{"formula": "Sr2Au2Bi", "sg": "Cmmm", "case": "(110) slab, 13.5 Å film", "xc": "DFT (PBEsol)", "density of states within about 0.2 eV of the Fermi energy [states/eV per atom]": 0.318}
{"formula": "AgTaF6", "sg": "P42/mcm", "expt.": "a = 4.995 Å (single crystal, single-crystal X-ray diffraction)", "xc": "DFT (r2SCAN)", "lattice parameter a [Å]": 5.005, "unit cell dimension c [Å]": 9.334}
{"formula": "In2GeSiO7", "sg": "Cm", "case": "lead-on-indium substitution (PbIn), 1 in 6", "xc": "GAM", "remark": "doubtful: it includes the strain energy of another functional's geometry", "substitutional energy [eV]": 1.96}
{"formula": "LiNbO3-type ZnGeO3", "sg": "R3c", "case": "Te substituting for Zn, 1 in 8", "xc": "rVV10", "remark": "doubtful: it includes the strain energy of another functional's geometry", "substitutional energy [eV]": 3.88}
{"formula": "Ra2CdBi2", "sg": "C2/c", "case": "Li substituting for Cd, 1 in 6", "xc": "PET-MAD-S 1.6 (machine-learned potential)", "substitutional energy [eV]": -0.60}
{"formula": "KMgSbCl6", "sg": "P312", "case": "(11-20) slab, 6.7 Å film", "xc": "HISS", "calculated min. direct gap [eV]": 5.281}
{"formula": "Co3Ni", "sg": "I4/mmm", "case": "(100) slab, 7.0 Å film", "xc": "SevenNet-l3i5 (machine-learned potential)", "surface energy per unit area [J/m²]": 2.53}
{"formula": "NiAl6", "sg": "R-3", "case": "neutral aluminum vacancy (VAl), 63-atom cell", "xc": "DFT (r2SCAN)", "density of states within about 0.4 eV of the Fermi energy [states/eV per atom]": 0.367}
{"formula": "Au2AgZn4", "sg": "R-3m", "xc": "DFT (PBEsol)", "density of states within about 0.2 eV of the Fermi energy [states/eV per atom]": 0.266}
{"formula": "Zr3RhCo2Ga3", "sg": "P-62m", "case": "(10-10) slab, 12.0 Å film", "xc": "hybrid DFT (HSE06)", "remark": "doubtful: it includes the strain energy of another functional's geometry", "surface energy per unit area [J/m²]": 2.26}
{"formula": "tantalum(V) oxide (Ta2O5)", "sg": "Pbam", "expt.": "Ta2O5 (Amm2): band gap 4.0 eV (powder, diffuse reflectance)", "xc": "DFT (r2SCAN)", "calculated E_gap [eV]": 3.47}
{"formula": "IrRhCoNi", "sg": "R3m", "case": "(11-20) slab, 7.9 Å film", "xc": "DFT (PBEsol)", "⟨dNN⟩ [Å]": 2.434, "distance between the top and bottom atomic planes of the slab [Å]": 6.455, "shortest interatomic contact [Å]": 2.321}
{"formula": "NbGaF6", "case": "(001)-oriented film, about 13 Å thick (on the ordered crystal's own axes), with Br for the outermost F", "xc": "hybrid DFT (HSE06)", "ionization potential (IP) [eV]": 7.74}
{"formula": "calcium monoaluminate (CaAl2O4)", "sg": "P21/m", "case": "sodium-on-calcium substitution (NaCa), 1 in 4", "xc": "hybrid DFT (HSE06)", "calculated widest band gap in the vicinity of the Fermi level [eV]": 6.795, "calculated energy of the lowest unoccupied state relative to the highest occupied state [eV]": 0.000}
{"formula": "beta-trisilicon tetranitride", "sg": "P63/m", "case": "gold-on-silicon substitution (AuSi), 1 in 18", "xc": "WC", "net μ_spin per cell [Bohr magnetons]": 1, "max. atomic spin moment ms [Bohr magnetons]": 0.196}
{"formula": "SiGe3S4", "sg": "Cm", "xc": "DFT-LDA", "remark": "doubtful: it includes the strain energy of another functional's geometry", "formation energy per atom [eV atom⁻¹]": -0.34}
{"formula": "KCl2", "sg": "C2/m", "case": "(010) slab, 8.6 Å film", "xc": "TPSS", "electron affinity (EA) [eV]": 3.55}
{"formula": "In4AlN5", "sg": "Cm", "case": "neutral indium vacancy (VIn) (site 2 of 4), 30-atom cell", "xc": "B3LYP", "calculated widest band gap in the vicinity of the Fermi level [eV]": 0.762, "calculated energy of the lowest unoccupied state relative to the highest occupied state [eV]": 0.762, "net μ_spin per cell [Bohr magnetons]": 3, "max. atomic spin moment ms [Bohr magnetons]": 0.697}
{"formula": "Pt4Ni3Pd3Cu2", "sg": "I4/mmm", "xc": "DFT (PBEsol)", "atomic volume [Å³/atom]": 13.3}
{"formula": "In3GaS4Te2", "sg": "Cm", "xc": "hybrid DFT (HSE06)", "density of states within about 0.4 eV of the Fermi energy [states/eV per atom]": 0.024}
{"formula": "Ga3AlPAs3", "sg": "P3m1", "case": "(11-20) slab, 9.9 Å film", "xc": "hybrid DFT (HSE06)", "calculated E_gap [eV]": 2.02}
{"formula": "TiMnSb", "sg": "P4/nmm", "case": "(100) slab, 10.2 Å film", "xc": "BLYP", "remark": "doubtful", "density of states within about 0.2 eV of the Fermi energy [states/eV per atom]": 0.669, "spin polarization P close to the Fermi level [%]": -17.01, "max. atomic spin moment ms [Bohr magnetons]": 1.695}
{"formula": "In4Al2P3As3", "sg": "P3m1", "case": "iron-on-aluminum substitution (FeAl) (site 1 of 2), 1 in 8", "xc": "r²SCAN+rVV10", "substitutional energy [eV]": 2.07}
{"formula": "Mo2Al", "sg": "P-3m1", "xc": "EAM (force field)", "atomic volume [Å³/atom]": 16.7}
{"formula": "In2Ga2S3Se3", "sg": "R3", "case": "neutral copper interstitial (Cu_i), 40-atom cell, from the pure elements", "xc": "hybrid DFT (HSE06)", "remark": "doubtful: it includes the strain energy of another functional's geometry", "E_form [eV]": 0.81}
{"formula": "La6CN2", "sg": "P-1", "case": "(110) slab, 6.2 Å film", "xc": "DFT (r2SCAN)", "workfunction [eV]": 2.56}
{"formula": "PdCd", "sg": "P4/mmm", "case": "(110) surface, 10.6 Å film", "xc": "mBEEF", "workfunction [eV]": 4.24}
{"formula": "CuCo2As2O8", "sg": "P-1", "xc": "DFT (r2SCAN)", "lattice parameter a [Å]": 5.045, "b [Å]": 5.314, "unit cell dimension c [Å]": 6.651}
{"formula": "Ti4CuBi2", "sg": "I4/mcm", "case": "(101) slab, 4.4 Å film", "xc": "hybrid DFT (HSE06)", "workfunction [eV]": 4.20}
{"formula": "ThIrBi", "sg": "F-43m", "xc": "PET-MAD-S 1.6+D3(BJ) (machine-learned potential)", "formation energy per atom [eV atom⁻¹]": -0.82}
{"formula": "HgZn3S2Se2", "sg": "P3m1", "case": "neutral native sulfur interstitial (S_i), 48-atom cell", "xc": "B3LYP", "calculated widest band gap in the vicinity of the Fermi level [eV]": 1.356, "calculated energy of the lowest unoccupied state relative to the highest occupied state [eV]": 1.356}
{"formula": "dimagnesium silicate (Mg2SiO4)", "sg": "Cmc21", "case": "calcium-on-magnesium substitution (CaMg) (4-fold site), 1 in 12", "xc": "r²SCAN+D3(BJ)", "remark": "doubtful: it includes the strain energy of another functional's geometry", "substitutional energy [eV]": -0.31}